First-principles data

| Formula | Symmetry | Case | Theory | Volume [Å³ per atom] | lab value |
|---|---|---|---|---|---|
| PbSrP | P-6m2, hexagonal | - | MACE-MPA-0 (machine-learned potential) | 29.6 | - |
| SnMn3 | P63/mmc, hexagonal | -0.5% biaxial strain in the (0001) plane | MACE-MPA-0 (machine-learned potential) | 13.8 | - |
| 3C-silicon carbide | F-43m, cubic | -1.5% uniaxial strain along [110] | GFN1-xTB (tight binding) | 11.2 | unstrained SiC (F-43m): volume = 10.35 Å³/atom (diffraction) |
| Mg6SiO8 | P63mc | - | DFT-PBEsol | 13.9 | - |
| NbTaO5 | Pm, monoclinic | - | PET-OMat-S (machine-learned potential) | 14.3 | - |
| CoN (cobalt mononitride) | F-43m, cubic | -2.4% uniaxial strain along [111] | DFT-r2SCAN | 9.3 | - |
| Cu3CsS2 | P-3m1, trigonal | -4.5% uniaxial strain along [1-100] | DFT-PBE | 28.3 | - |
| MnO2 (manganese dioxide) | P42nm, tetragonal | at 8 GPa | DFT-r2SCAN | 8.9 | MnO2 (P42/mnm) at ambient pressure: volume = 9.21 Å³/atom (diffraction) |
| PtPd5Ge3 | Amm2, orthorhombic | -3% biaxial strain in the (001) plane | DFT-PBEsol | 14.6 | - |
| Sn4S2SeTe | Pm, monoclinic | - | optB86b-vdW | 27.3 | - |
| Ba2OTe | R-3m, rhombohedral | -0.75% biaxial strain in the (11-20) plane | DFT-PBE | 31.1 | unstrained Ba2OTe (P4/nmm): volume = 31.49 Å³/atom (200 K, diffraction) |
| Sr2AlTaO6 (strontium aluminum tantalate) | P4/mmm, tetragonal | -1% biaxial strain in the (001) plane | PET-MAD-S 1.6 (machine-learned potential) | 11.8 | - |